1. α-molybdenum diboride in P6/mmm, -2% isotropic strain within the (0001) plane: BLYP volume per atom 8.9 Å³ per atom [experimental value: unstrained MoB2 (P6/mmm): volume 8.36 Å³/atom (diffraction)]
2. 6H-carborundum, P63mc before relaxation: r²SCAN (remark: doubtful: it includes the strain energy of another functional's geometry) relative energy vs. the sphalerite-type polymorph -0.21 meV/atom
3. ScGe₂TaO₆ in Pmm2: MACE-MPA-0 (machine-learned potential) lowest ω_opt(Γ) (< 0 if imaginary) -240.7 cm⁻¹
4. ZrO2 in P42/nmc, +1% uniaxial strain along [110]: GLLB-SC effective mass of electrons 1.01 m_0
5. AuAgZn₆ in R3̄m, P = 2.5 GPa: GGA-PBE DOS within ~0.2 eV of EF 0.208 states/eV per atom
6. YGa₂AlN₄ in Cm: MS2 calculated band gap 1.78 eV
7. LiAgFeF4 in Pc: PBE+U highest spin moment of any atom 3.780 μ_B
8. TiTaC in P3m1, fixed TiMoC cell: optB88-vdW DOS within ~0.2 eV of EF 0.830 states/eV per atom, mean Fermi speed 3.011 10⁵ m/s
9. VNbS4 in Cmmm, +1% biaxial strain in the (001) plane: GGA-PBE cell length a 8.388 Å, unit-cell edge length b 8.464 Å, unit-cell parameter c 3.293 Å, D_calc 3.866 g/cm³, mean nearest-neighbour distance 2.380 Å, smallest first-neighbour distance of niobium 2.422 Å
10. PtAg₃ in Pm3̄m: GGA-PBEsol calculated band gap 0.00 eV
11. Pb₄SnSeTe₄ in Imm2: GGA-PBE direction-averaged hole mass mh (harmonic mean) 0.109 m_0
12. VMoCl₆ in P3̄1m, +2% biaxial (101̄0) strain at constant perpendicular cell length: rVV10 mean nearest-neighbour distance 2.420 Å, smallest first-neighbour distance of vanadium 2.415 Å, maximum first-shell bond length around vanadium 2.418 Å
13. Ge₂Au₂Te₅ in P3̄m1, P3̄m1 atomic arrangement with 14% mixed pairs: r²SCAN (remark: doubtful: it includes the strain energy of another functional's geometry) formation energy -0.02 eV atom⁻¹
14. Ge₂Sn in P3m1, -2.25% isotropic strain within the (0001) plane: GFN1-xTB (tight binding) volume per atom 26.2 Å³ per atom
15. HfZrBr₈ in P2: optB88-vdW (remark: doubtful) direction-averaged hole mass mh (harmonic mean) 1.283 m_0
16. Mg2CdZnO4 in P3m1, P3m1 order with 40% unlike pairs: MACE-MPA-0 (machine-learned potential) volume per atom 13.3 Å³ per atom
17. ZnCdO₂ in Cm, +2% isotropic strain within the (010) plane: GGA-PBE mean in-plane normal stress in the tension-positive convention 2.886 GPa
18. GaAl₆BP₈ in P4̄2m: PET-OMAD-S (machine-learned potential) bulk modulus B 89 GPa
19. CdVO₂Se in P4/mmm: GGA-PBEsol formation energy -1.35 eV atom⁻¹
20. V3Ni20B6 in Fm-3m: GGA-PBE calculated band gap on the k-point mesh, which may exceed the true gap (0 if below 0.1 eV) 0.00 eV
21. Ge₂ZrTiO₆ in I4mm: GGA-PBEsol calculated lowest direct band-gap energy E_dir 2.588 eV
22. InGaPAs in Pm, +1.2% biaxial strain in the (100) plane: GGA-PBEsol cell length a 5.677 Å, unit-cell edge length b 4.116 Å, unit-cell parameter c 8.272 Å, D_calc 4.990 g/cm³, mean nearest-neighbour distance 2.435 Å, smallest first-neighbour distance of indium 2.538 Å
23. t-hafnium dioxide: WC volume per atom 10.9 Å³ per atom [experimental value: HfO2 (P21/c): volume 11.53 Å³/atom (diffraction)]
24. Ta₂MoCo₉ in R3̄m: PET-OMat-S (machine-learned potential) lowest ω_opt(Γ) (< 0 if imaginary) 103.1 cm⁻¹